DFT results

- W3C (Pnma): PBEsol V/N 12.8 Å³ per atom
- SrTiO3 (I4/m), -1% biaxial strain in the (001) plane: PET-OMAD-S (machine-learned potential) V/N 13.8 Å³ per atom [experiment: unstrained SrTiO3 (Pm-3m): volume = 11.91 Å³/atom (diffraction)]
- GaFe (Pm-3m): LDA V/N 11.2 Å³ per atom [experiment: GaFe (R-3m): volume = 13.33 Å³/atom (diffraction)]
- Ga2AlAs2Sb (P3m1): PBEsol V/N 24.8 Å³ per atom
- ordered Mo0.5W0.5Al3 (C2/m): PBEsol V/N 14.9 Å³ per atom
- AgZn2GaSe4 (Pm): PBEsol V/N 23.5 Å³ per atom
- CuSiO3 (R3c): BLYP+D3(BJ) V/N 8.6 Å³ per atom [experiment: CuSiO3 (R-3): volume = 15.50 Å³/atom (diffraction)]
- Nb6NiPt (Pm-3): HSE06 V/N 16.6 Å³ per atom
- HfTi2Se6 (C2/m): rev-vdW-DF2 V/N 22.6 Å³ per atom
- HfZrCu2Ga2 (P-6m2), -1% uniaxial strain along [0001]: r2SCAN V/N 16.2 Å³ per atom
- Bi2WO6 (Aea2), -1.5% biaxial strain in the (001) plane: HSE06 V/N 13.8 Å³ per atom [experiment: unstrained Bi2WO6 (Pca21): volume = 13.55 Å³/atom (diffraction)]
- CoPd5 (Cmmm), at 7.5 GPa: PBEsol V/N 13.5 Å³ per atom
- PuTl3 (Pm-3m): PET-OMat-S (machine-learned potential) V/N 27.8 Å³ per atom
- PtGa (Pm-3m): mBEEF V/N 14.5 Å³ per atom
- LaNi4Sb2 (R-3m): HSE06 V/N 17.5 Å³ per atom
- Cs6TeSO8F2 (F-43m), +3% biaxial strain in the (111) plane: HSE06 V/N 26.2 Å³ per atom